{"formula": "La₅Rh₂Ge", "sg": "Fmmm", "case": "neutral lanthanum on the rhodium site (La_Rh), 32-atom cell", "xc": "optB86b-vdW", "density of states within about 0.4 eV of the Fermi energy [states/eV per atom]": 1.026}
{"formula": "Ni4Zn3Ge", "sg": "Fmmm", "xc": "LAK", "atomic volume [A^3/atom]": 12.3}
{"formula": "(010) TiTa₂Mo surface", "sg": "Immm", "case": "9.2 Å film", "xc": "MS-B86bl", "remark": "doubtful: it includes the strain energy of another functional's geometry", "surface energy [J/m²]": 2.36}
{"formula": "Zr₂CoNiPd₂Ge₃", "sg": "Amm2", "xc": "PET-OMat-S (machine-learned potential)", "elastic Debye temperature θ_D [K]": 294.3}
{"formula": "SrCuCl4", "sg": "I4/mcm", "xc": "PBEsol", "magnetic moment per atom [Bohr magnetons per atom]": 0.16}
{"formula": "Nb₅Ru₆Pt", "sg": "Immm", "xc": "HSE06", "remark": "doubtful: it includes the strain energy of another functional's geometry", "heat of formation [eV atom⁻¹]": -0.43}
{"formula": "Ag₂In₂TeSe₃", "sg": "C2", "xc": "HSE06", "heat of formation [eV atom⁻¹]": -0.52}
{"formula": "Mg₂Sc₃MnS₈", "sg": "R-3m", "xc": "r2SCAN+rVV10", "density of states within about 0.4 eV of the Fermi energy [states/eV per atom]": 0.145, "spin polarization near the Fermi level [%]": 99.76, "maximum atom-resolved spin moment [μ_B]": 3.938}
{"formula": "(100) YAl₃O₆ surface", "sg": "C2/c", "case": "9.6 Å film", "xc": "TM", "E_vac − E_VBM [eV]": 4.99}
{"formula": "InGa2P3", "sg": "Pm", "case": "As substituting for P (site 6 of 6), 1 in 12", "xc": "r2SCAN+D4+SOC", "energy of substitution [eV]": 0.16}
{"formula": "Ga₅Al₃P₈", "sg": "Pm", "case": "neutral phosphorus-site vacancy (V_P) (site 3 of 8), 32-atom cell", "xc": "r2SCAN+rVV10", "remark": "doubtful", "net spin magnetization integrated over the cell [μ_B]": 0.333, "maximum atom-resolved spin moment [μ_B]": 0.049}
{"formula": "Bi₂Se₂Te", "sg": "R3m", "xc": "HISS", "theoretical VBM–CBM gap [eV]": 0.96, "measured": "Bi2Se2Te (alloy, R-3m): band gap 0.25 eV (ARPES at 10-80 K)"}